{"formula": "CsCl-type SiRu", "xc": "r2SCAN", "V/N [Å³ per atom]": 12.3}
{"formula": "cobalt monogermanide", "sg": "Pm-3m, cubic", "xc": "PBEsol", "V/N [Å³ per atom]": 12.0}
{"formula": "ε-FeSi", "sg": "P213", "xc": "PET-OMat-S+D3(BJ) (machine-learned potential)", "V/N [Å³ per atom]": 10.6}
{"formula": "ordered Sn0.5Si0.5C", "sg": "P-4m2, tetragonal", "xc": "LDA", "V/N [Å³ per atom]": 12.6}
{"formula": "ordered Sr0.5Ca0.5BrCl", "sg": "R3m, rhombohedral", "xc": "PBE", "V/N [Å³ per atom]": 30.0}
{"formula": "PtSeTe", "sg": "P3m1", "xc": "PBEsol", "V/N [Å³ per atom]": 21.8}
{"formula": "ordered Hf0.75Zr0.25N", "sg": "Pm-3m, cubic", "xc": "r2SCAN", "V/N [Å³ per atom]": 11.7}
{"formula": "ordered Sn0.125Ge0.125Si0.75O2", "sg": "Fmmm, orthorhombic", "xc": "AM05", "V/N [Å³ per atom]": 8.6}
{"formula": "Ga5AlN6", "sg": "P31m, trigonal", "xc": "PBE", "V/N [Å³ per atom]": 11.6}
{"formula": "TiW7", "sg": "Cmmm", "xc": "PBEsol", "V/N [Å³ per atom]": 15.7}
{"formula": "Sn5Si3", "sg": "P-43m", "xc": "RPBE", "V/N [Å³ per atom]": 30.9}
{"formula": "zinc(II) selenide", "sg": "P42/mnm, tetragonal", "xc": "SevenNet-l3i5 (machine-learned potential)", "V/N [Å³ per atom]": 24.9, "measured": "ZnSe (F-43m): volume = 22.55 Å³/atom (diffraction)"}
{"formula": "zincblende indium(III) antimonide", "xc": "PBEsol+D3(BJ)", "V/N [Å³ per atom]": 34.0, "measured": "volume = 33.85 Å³/atom (diffraction)"}
{"formula": "ordered Ba0.5Sr0.5TiO3", "sg": "R3m, rhombohedral", "xc": "r2SCAN", "V/N [Å³ per atom]": 12.5}
{"formula": "ordered ZnTe0.75S0.25", "sg": "P-43m, cubic", "xc": "MACE-MPA-0+D3(BJ) (machine-learned potential)", "V/N [Å³ per atom]": 26.1}
{"formula": "ordered Cd0.5Zn0.5O", "sg": "P4/mmm, tetragonal", "xc": "PBE+D3", "V/N [Å³ per atom]": 11.9}
{"formula": "CaCu2O2", "sg": "I41/amd, tetragonal", "xc": "r2SCAN", "V/N [Å³ per atom]": 13.1}
{"formula": "Pt3SeS5", "sg": "R3, rhombohedral", "xc": "MACE-MPA-0+D3(BJ) (machine-learned potential)", "remark": "doubtful: it relaxed to a cell whose proportions differ from the given one's by over 8%", "V/N [Å³ per atom]": 18.8}
{"formula": "NiAs-type PtSn", "xc": "PBEsol", "V/N [Å³ per atom]": 20.0, "measured": "volume = 19.91 Å³/atom (diffraction)"}
{"formula": "CaZnF4", "sg": "I41/a, tetragonal", "xc": "PBEsol", "V/N [Å³ per atom]": 12.6, "measured": "volume = 13.00 Å³/atom (diffraction)"}
{"formula": "BaSrZrSnO6", "sg": "I4/mmm", "xc": "MACE-MPA-0 (machine-learned potential)", "V/N [Å³ per atom]": 14.7}
{"formula": "AlGaO3", "sg": "R-3, rhombohedral", "xc": "SevenNet-l3i5 (machine-learned potential)", "V/N [Å³ per atom]": 9.4}
{"formula": "Zn7CdS4Se3Te", "sg": "Pm", "xc": "Stillinger-Weber (force field)", "V/N [Å³ per atom]": 22.7}
{"formula": "Ag2Al5", "sg": "R-3m", "xc": "PBEsol", "V/N [Å³ per atom]": 16.3}
{"formula": "Cd2ZnSe2Te", "sg": "P1, triclinic", "xc": "PET-MAD-S 1.6 (machine-learned potential)", "V/N [Å³ per atom]": 28.7}
{"formula": "Si2GeC", "sg": "P-4m2, tetragonal", "xc": "r2SCAN", "V/N [Å³ per atom]": 15.1}
{"formula": "titania", "sg": "P3221, trigonal", "xc": "Buckingham (force field)", "V/N [Å³ per atom]": 21.4, "measured": "TiO2 (P42/mnm): volume = 10.41 Å³/atom (diffraction)"}
{"formula": "rhombohedral BiAlO3", "sg": "R3c, rhombohedral", "xc": "MACE-MPA-0 (machine-learned potential)", "V/N [Å³ per atom]": 11.6}
{"formula": "ordered Sc0.25Al0.75N", "sg": "Pm-3m, cubic", "xc": "LDA", "V/N [Å³ per atom]": 8.9}
{"formula": "BaZrO3", "sg": "Imma", "xc": "PBE", "V/N [Å³ per atom]": 15.1, "measured": "BaZrO3 (Pm-3m): volume = 14.73 Å³/atom (diffraction)"}
{"formula": "MnFeNi6", "sg": "Fm-3m", "xc": "PET-OMat-S (machine-learned potential)", "V/N [Å³ per atom]": 11.2}
{"formula": "bismuth antimonide", "sg": "R3m, rhombohedral", "xc": "LDA", "V/N [Å³ per atom]": 31.6}